According to EAM (force field), MoFe3 (Pmmn) (remark: doubtful: it relaxed to a cell whose proportions differ from the given one's by over 8%) has a volume of 12 Å³/atom. At the HSE06+D3 level, C3H5ClN2O (P21/c) shows a volume of 11 Å³/atom. When it is measured, the volume is 10.48 Å³/atom (173 K, diffraction). According to r²SCAN+rVV10, W2NbSe4Te2 (P3m1) has a volume of 23 Å³/atom. At the r2SCAN level, LiHfIrSn (F-43m) shows a volume of 17 Å³/atom. At the PBEsol level, Ge3Si6C (R3m) shows a volume of 19 Å³/atom. At the PET-OMat-S (machine-learned potential) level, LiTiPO (Pmma) shows a volume of 15 Å³/atom. At the revTPSS level, Sc4RuAg3 (P4/mmm) shows a volume of 19 Å³/atom. At the r2SCAN level, Ca4Te3S (Pm-3m) shows a volume of 30 Å³/atom.